Simulation summary

Calculations on Sr2SnAgN [P4/mmm] with PET-OMAD-S (machine-learned potential) yield an E$_{f}$ of -0.3 eV per atom.
Calculations on Ni$_{3}$RhSi$_{8}$ [Pm-3m] with r²SCAN yield an E$_{f}$ of -0.4 eV per atom.
With RPA@r²SCAN, we obtain for PNO [P3$_{2}$] an E$_{f}$ of -1.1 eV per atom. As measured, PNO (alloy, I-42d) has a formation enthalpy of -371.7 kJ/mol (298 K, high-temperature solution calorimetry in sodium molybdate melt).
With r²SCAN, we obtain for Mn2PtNi9 [P-3m1] an E$_{f}$ of -0.2 eV per atom.
Calculations on KNa2P [R3m] with r²SCAN yield an E$_{f}$ of -0.4 eV per atom.
With RPA@r²SCAN, we obtain for AlW$_{2}$C$_{2}$ [Immm] an E$_{f}$ of 0.1 eV per atom.
With LDA, we obtain for WGe$_{5}$C$_{6}$ [C222] (remark: doubtful: it includes the strain energy of another functional's geometry) an E$_{f}$ of 0.6 eV per atom.
Calculations on Al$_{4}$Ga$_{2}$SbAs$_{5}$ [R3] with GGA-PBEsol yield an E$_{f}$ of -0.3 eV per atom.